- Cu2HfP2 (space group P-3m1): DFT (r2SCAN) E_form -0.71 eV atom⁻¹
- Ga5N2As2Sb (space group R3m, no. 160), +1% biaxial strain in the (0001) plane: DFT (r2SCAN) lowest optical phonon frequency at Γ (imaginary shown as negative) 39.82 cm^-1
- CaRu2Al3 (space group P4/mmm, no. 123): DFT (PBEsol) atomic volume 16.2 Å3/atom
- HfAg5 (space group P4/mmm, no. 123), -1% biaxial strain in the (001) plane: DFT (PBEsol) DOS near E_F (about ±0.2 eV) 0.518 states/eV per atom, strain energy per atom 1.199 meV/atom, average in-plane stress (tensile positive) -1.103 GPa
- Au2AgCuIn2 (space group P-4m2, no. 115): optB88-vdW DOS near E_F (about ±0.2 eV) 0.375 states/eV per atom
- Mg2Y6Ga3Si (space group I4mm, no. 107), -2.4% biaxial strain in the (001) plane, other dimensions held: MACE-MPA-0 (machine-learned potential) (remark: without LO-TO splitting) ω_max(Γ) 227 cm^-1
- ordered Mg0.4Cd0.4Zn0.2Se (space group Imm2, no. 44): r2SCAN+rVV10 atomic volume 26.2 Å3/atom
- SrAuZn3 (space group Fmm2, no. 42): HSE12+SOC atomic volume 21.3 Å3/atom
- CsO3Cl (space group R3m): DFT (PBEsol) lowest optical phonon frequency at Γ (imaginary shown as negative) 71.96 cm^-1
- ordered BeCd0.5Zn0.5Te2 (space group P3m1, no. 156): DFT (r2SCAN) E_form -0.44 eV atom⁻¹
- Au2ZnSnSTe3 (space group Cm, no. 8): hybrid DFT (HSE06) (remark: doubtful) calculated band-gap energy 0.36 eV
- PbNbP2O8 (space group C2/m, no. 12): hybrid DFT (HSE06) (remark: doubtful: a missing or small moment may come from starting with too little spin, or none) calculated band-gap energy 0.00 eV
- MnCoPtAl (space group F-43m, no. 216): MS0 E_form -0.84 eV atom⁻¹
- D022 Ni3Al: PET-OMat-S (machine-learned potential) atomic volume 11.3 Å3/atom
- L12-ordered Au3Cu, +1% biaxial strain in the (110) plane: mBEEF atomic volume 15.8 Å3/atom; vs lab value: unstrained Au3Cu (Pm-3m): volume = 15.58 Å³/atom (diffraction)
- PtZn3 (space group P6_3/mmc, no. 194): optB86b-vdW atomic volume 14.2 Å3/atom
- ordered Cd0.5Zn0.5Te (space group R3m, no. 160): Stillinger-Weber (force field) atomic volume 31.0 Å3/atom
- ordered Cs0.5Rb0.25K0.25Cl (space group P2/m, no. 10): DFT (r2SCAN) average electron effective mass 0.43 m0
- BaCa3Se4 (space group P63/mmc): DFT (PBEsol) average electron effective mass 0.48 m0
- BaRaCaWO6 (space group F-43m, no. 216): vdW-DF2 lowest optical phonon frequency at Γ (imaginary shown as negative) -47.36 cm^-1
- Ga2Al2N3P (space group Cm, no. 8): DFT (PBEsol) DOS near E_F (about ±0.2 eV) 0.040 states/eV per atom, shear modulus (VRH average) 75.20 GPa, polycrystalline Young's modulus (Hill) 192.1 GPa, isotropic Poisson ratio (VRH) 0.277, empirically estimated Vickers hardness 11.35 GPa, longitudinal acoustic velocity (polycrystalline average) 7.587 km s⁻¹
- Sn3SiGe4 (space group Cm), at 1 GPa: DFT (r2SCAN) DOS near E_F (about ±0.2 eV) 0.066 states/eV per atom
- Sc4Pd4AgAu3 (space group Imm2, no. 44): PET-MAD-S 1.6 (machine-learned potential) incompressibility 110 GPa
- AgAlO2 (space group I-42d): DFT (PBEsol) polycrystalline shear wave velocity 1.629 km s⁻¹, Debye temperature from elastic constants 237.5 K
- GaB3Sb2As2 (space group Cm, no. 8): HLE17 (remark: doubtful: the gap is so narrow that the bands may be crossed or inverted) calculated smallest direct gap 0.101 eV
- Hf3Te (space group Pm-3n): PET-OMAD-S (machine-learned potential) E_form -0.26 eV atom⁻¹
- Au2In2Sb (space group P-3m1, no. 164): r2SCAN+rVV10 (remark: doubtful) DOS near E_F (about ±0.2 eV) 0.353 states/eV per atom
- LuHAt2 (space group P6_3/mmc, no. 194), at 2 GPa: HSE06+D3 (V − V_0)/V_0 -7.909 %
- NbRuPtPd (space group Pmmm, no. 47): hybrid DFT (HSE06) (remark: doubtful: differences from other cells or methods may come from unequal k-meshes, smearings or other settings) lowest optical phonon frequency at Γ (imaginary shown as negative) 92.59 cm^-1
- Sc2IrNi3 (space group R-3m, no. 166): DFT (PBEsol) lowest optical phonon frequency at Γ (imaginary shown as negative) 89.85 cm^-1
- YAg3Ge (space group P4mm, no. 99): DFT (PBEsol) second-order elastic constant C33 125.7 GPa, second-order elastic constant C44 35.34 GPa, direction-averaged Drude plasma frequency 4.502 eV, ω_p (basal plane) 4.233 eV, Drude plasma energy ħω_p along the c axis 4.998 eV, ρ × λ (directional average) 13.66 10⁻¹⁶ Ω m²
- RbSnScF6 (space group P1, no. 1): DFT (PBEsol) incompressibility 14 GPa